Computed values

Formula & Symmetry & Functional & Result & experiment \\
\hline
monoclinic KNbB2O6 & Cc, no. 9 & r2SCAN meta-GGA & high-frequency relative permittivity 3.26 & - \\
ThNBr & P4/nmm & r2SCAN meta-GGA & high-frequency relative permittivity 5.80 & - \\
monoclinic AgBi2S3Br & P21/m, no. 11 & r2SCAN meta-GGA & high-frequency relative permittivity 9.99 & - \\
tetragonal SrLa2Ta2N6 & I4/mmm, no. 139 & r2SCAN meta-GGA & high-frequency relative permittivity 9.15; min. optical phonon freq. 65 1/cm; highest zone-centre vibrational frequency including the LO shift 843 1/cm; highest principal index of refraction 3.19; maximum principal value of the tantalum Born effective charge tensor 8.84 e & - \\
RbBF4 & F-43m & r2SCAN meta-GGA & high-frequency relative permittivity 1.78 & - \\
orthorhombic BaGa2Te4 & Cccm, no. 66 & r2SCAN meta-GGA & high-frequency relative permittivity 7.56 & - \\
ZrO(CO3) & Amm2 & r2SCAN meta-GGA & high-frequency relative permittivity 4.34 & - \\
3R-ZrCl2 & R3m & r2SCAN meta-GGA & high-frequency relative permittivity 8.84 & - \\
Li2AlCl5 & P21 & r2SCAN meta-GGA & high-frequency relative permittivity 2.55 & - \\
rhombohedral trisodium hexafluoroaluminate & R3, no. 146 & r2SCAN meta-GGA & high-frequency relative permittivity 1.82; wavenumber of the lowest optical phonon at the Γ point 101 1/cm; highest zone-centre vibrational frequency including the LO shift 674 1/cm; average frequency of the IR-active modes 151 1/cm & - \\
tetragonal Hg2GeSe4 & I-4, no. 82 & r2SCAN meta-GGA & high-frequency relative permittivity 9.43 & - \\
cubic PtSnSe & P213, no. 198 & r2SCAN meta-GGA & high-frequency relative permittivity 21.84; min. optical phonon freq. 84 1/cm; highest zone-centre vibrational frequency including the LO shift 207 1/cm; highest principal index of refraction 4.67; mean Born effective charge Z* of platinum -2.72 e & - \\
tetragonal LiIn4F5 & I4/m, no. 87 & r2SCAN meta-GGA & high-frequency relative permittivity 6.64; min. optical phonon freq. -24 1/cm; highest zone-centre vibrational frequency including the LO shift 390 1/cm & - \\
PbIF & P4/nmm & HSE06+D3 & high-frequency relative permittivity 5.56; wavenumber of the lowest optical phonon at the Γ point 39 1/cm; highest zone-centre vibrational frequency including the LO shift 340 1/cm; smallest eigenvalue of the total (electronic + ionic) static dielectric tensor 12.07 & - \\
tetragonal Nd2Ti2O5Se2 & I4/mmm, no. 139 & r2SCAN meta-GGA & high-frequency relative permittivity 6.88; min. optical phonon freq. 53 1/cm; highest zone-centre vibrational frequency including the LO shift 1017 1/cm; maximum principal value of the titanium Born effective charge tensor 8.03 e & - \\
rhombohedral rubidium tribromide & R-3m, no. 166 & r2SCAN meta-GGA & high-frequency relative permittivity 3.55; wavenumber of the lowest optical phonon at the Γ point 50 1/cm; highest zone-centre vibrational frequency including the LO shift 235 1/cm & - \\
FeSeS & Pmn21 & r2SCAN meta-GGA & high-frequency relative permittivity 16.91; wavenumber of the lowest optical phonon at the Γ point 167 1/cm; highest zone-centre vibrational frequency including the LO shift 409 1/cm; average frequency of the IR-active modes 313 1/cm & - \\
orthorhombic Rb2W4O13 & Pbcm, no. 57 & r2SCAN meta-GGA & high-frequency relative permittivity 4.44; wavenumber of the lowest optical phonon at the Γ point -91 1/cm; highest zone-centre vibrational frequency including the LO shift 971 1/cm & - \\
NaGaBrCl3 & Cm & r2SCAN meta-GGA & high-frequency relative permittivity 2.76 & - \\
monoclinic Ta2O3BrCl3 & Cm, no. 8 & r2SCAN meta-GGA & high-frequency relative permittivity 3.89 & - \\
SnS2 & R-3m & r2SCAN meta-GGA & high-frequency relative permittivity 6.70 & SnS2 (P-3m1): electronic permittivity 7.6 (in the basal plane) \\
monoclinic ruthenium tetraphosphide & - & r2SCAN meta-GGA & high-frequency relative permittivity 15.89; min. optical phonon freq. 165 1/cm; highest zone-centre vibrational frequency including the LO shift 523 1/cm; highest principal index of refraction 4.06; mean Born effective charge Z* of ruthenium -4.91 e & - \\
γ-zinc dichloride & - & r2SCAN meta-GGA & high-frequency relative permittivity 2.99 & - \\
orthorhombic ScSCl & Pmmn, no. 59 & r2SCAN meta-GGA & high-frequency relative permittivity 4.92 & - \\